DFT results

TASK run on Sc2In2AlN5 [R3m, No. 160], 12% unlike-species pairs, R3m ordering finished: theoretical bandgap energy = 2.33 eV
DFT-HSE06 run on CsRbNa2SeS [C2, No. 5] finished: theoretical bandgap energy = 3.10 eV
GW (G0W0 from HSE06) run on In2Al3PAs4 [Imm2], +2% biaxial strain in the (001) plane finished: theoretical bandgap energy = 1.97 eV
PBEsol+DMFT run on Zr2IrNiGe4 [Pm, No. 6] finished: theoretical bandgap energy = 0.00 eV
DFT-HSE06 run on Y7Ni2TeSe [Imm2, No. 44] finished: theoretical bandgap energy = 0.00 eV
vdW-DF-cx run on LiAgGaBO4 [I-4, No. 82] finished: theoretical bandgap energy = 1.32 eV
TASK run on GaBSbAs [Pmm2, No. 25] finished: theoretical bandgap energy = 0.00 eV
LAK run on GaAl4N2P3 [I-4m2, No. 119] finished: theoretical bandgap energy = 0.54 eV
DFT-HSE06 run on Zr2CrTi2Mn [Cmcm, No. 63] (remark: doubtful: it relaxed to a cell whose proportions differ from the given one's by over 8%) finished: theoretical bandgap energy = 0.00 eV
N12-SX run on W3Se2Te4 [P-6m2, No. 187], (0001) in-plane biaxial strain of -1% finished: theoretical bandgap energy = 0.83 eV
DFT (LDA) run on Hf2Mn3Ir [R-3m, No. 166], parallel magnetic moments finished: theoretical bandgap energy = 0.00 eV
DD-PBE0 run on BaSr2AlO4F [I4/mcm, No. 140], under biaxial strain of -2.4% in the (110) plane, other dimensions fixed finished: theoretical bandgap energy = 7.43 eV
DFT-r2SCAN run on LaRuC2 [Cmcm] finished: theoretical bandgap energy = 0.00 eV
DFT-r2SCAN run on CsTlTaCl6 [P3m1, No. 156], under biaxial strain of +3% in the (0001) plane, other dimensions fixed finished: theoretical bandgap energy = 0.00 eV
DFT-HSE06 run on Zr5Se8Te2 [P3m1], -3% biaxial strain in the (0001) plane, other dimensions held finished: theoretical bandgap energy = 0.00 eV
OFR2 run on C20H20AsF6O4S12 [P-1, No. 2], pressurized to 3 GPa finished: theoretical bandgap energy = 0.00 eV
PBEsol+U+D3(BJ)-ATM run on Y6UO12 [R-3] finished: theoretical bandgap energy = 3.02 eV
BLYP run on Y3AlTe6 [R-3, No. 148] finished: theoretical bandgap energy = 0.48 eV
DD-RSH-CAM run on GaVO4 [Cmcm], +0.75% uniaxial strain along [100] finished: theoretical bandgap energy = 6.32 eV
DFT-HSE06 run on Ge5SnS5Se [P3m1, No. 156], (10-10) in-plane biaxial strain of -4.5% finished: theoretical bandgap energy = 0.00 eV
HSE06+D3(BJ) run on vanadium(III) chloride [C2/c, No. 15], pressurized to 2 GPa finished: theoretical bandgap energy = 2.46 eV; vs observed: VCl3 (R-3): band gap = 2.08 eV (film, 1 layer, 4.3 K, scanning tunnelling spectroscopy)
PBEsol+D3(BJ) run on Li2CdPbO4 [Imma, No. 74], 62% unlike-species pairs, Imma ordering finished: theoretical bandgap energy = 0.00 eV
DFT-HSE06 run on Ag2GeS2Te [Cmc2_1, No. 36], lattice fixed to that of Ag2SnS2Te finished: theoretical bandgap energy = 1.34 eV
DFT (LDA) run on Ge8H26Al2N4 [P-1, No. 2] finished: theoretical bandgap energy = 3.07 eV